## HRhS2 in Pmn21, ultrathin sheet, 1 layer thick
PBEsol+DMFT results
theoretical energy band gap: 0.90 eV

## Sn2BaGe2 (100) surface in I4/mmm, 9.8 Å slab
HSE06 results
theoretical energy band gap: 0.00 eV

## Pd2NiSn4 in R-3m, (10-11) surface, 3.6 Å film
HSE06 results
theoretical energy band gap: 0.00 eV

## ScRhCuAl in F-43m
HISS results
theoretical energy band gap: 0.00 eV

## Pt2IrNb3 (110) surface in P4/mmm, 7.9 Å slab
HISS results
theoretical energy band gap: 0.00 eV

## CdHgV2O6 in P1
DD-RSH-CAM results
theoretical energy band gap: 1.79 eV

## Ga2Ti6O (111) surface in Fm-3m, 4.6 Å slab
PBEsol+DMFT results
theoretical energy band gap: 0.00 eV

## RuCo2Ni3Al6 in P2/m, (100) surface, 6.0 Å film
HSE06 results
theoretical energy band gap: 0.00 eV

## Na3Ca2TaO6 in Fddd, (001) surface, 14.6 Å film
optB88-vdW results
theoretical energy band gap: 2.63 eV

## Mg2C3 (010) surface in C2/m, 7.0 Å slab
r2SCAN+rVV10 results
theoretical energy band gap: 1.91 eV

## CuBaAs (100) surface in I41md, 4.4 Å slab
HSE06 results
theoretical energy band gap: 0.55 eV

## Tl2NaKO2 (010) surface in Cm, 5.3 Å slab
r2SCAN+D3(BJ)-ATM results
theoretical energy band gap: 1.01 eV

## NiPt2Ta (100) surface in Pmmn, 11.0 Å slab
HSEsol+SOC results
theoretical energy band gap: 0.00 eV

## RhTaZr2 (110) surface in P4/mmm, 7.0 Å slab
HSE06 results
theoretical energy band gap: 0.00 eV

## FeCrNb4B4 in P4/m
HSE06 results
theoretical energy band gap: 0.00 eV

## ZnAg6Ca2 (0001) surface in P-3m1, 12.1 Å slab
HSE12s results
theoretical energy band gap: 0.00 eV

## BaPd2Ag4 in I4/mmm
SG4 results
theoretical energy band gap: 0.00 eV

## ZnSnO2 in Pm
HSE06 results
theoretical energy band gap: 1.80 eV

## AlCuIrRu (110) surface in P4mm, 8.1 Å slab
HISS+SOC results
theoretical energy band gap: 0.00 eV

## Ga2Ir4SrGe4 (001) surface in I-42m, 4.5 Å slab
HISS results
theoretical energy band gap: 0.00 eV

## Pt4Ti, (001) slab, film thickness ~14 Å, plane indexed on the ordered lattice
HISS+SOC results
theoretical energy band gap: 0.00 eV

## SnTlCaLi in F-43m
r2SCAN+D3(BJ)-ATM results
theoretical energy band gap: 0.00 eV

## AlAuTa (100) surface in P4/nmm, 8.5 Å slab
HSE12s results
theoretical energy band gap: 0.00 eV

## IrCuS2, (11-20) slab, ca. 14 Å thick, in the ordered crystal's own setting, outermost Ir sites occupied by Rh
BLYP results
theoretical energy band gap: 0.17 eV

## Sn2GaCr12 in I4/m
HSE06 results
theoretical energy band gap: 0.00 eV

## CrV2Ti (110) surface in P4/mmm, 6.2 Å slab
LDA results
theoretical energy band gap: 0.00 eV

## CrCuSrAs2 (100) surface in I-4m2, 6.0 Å slab
HSE06 results
theoretical energy band gap: 0.00 eV

## half-Heusler IrTiAs in F-43m
HSE06 results
theoretical energy band gap: 1.59 eV

## SnV2 in I4/mmm
HSE06 results
theoretical energy band gap: 0.00 eV

## Bi2AuPt (11-20) surface in R-3m, 4.0 Å slab
PBEsol results
theoretical energy band gap: 0.00 eV

## InTe in R-3m
HSE06+D3 results
theoretical energy band gap: 0.94 eV
expt.: InTe (I4/mcm): band gap = 0.22 eV (polycrystal, optical absorption)

## Ca3N2 in P-3m1
HSE06 results
theoretical energy band gap: 2.74 eV
expt.: Ca3N2 (α, anti-bixbyite, Ia-3): band gap = 1.55 eV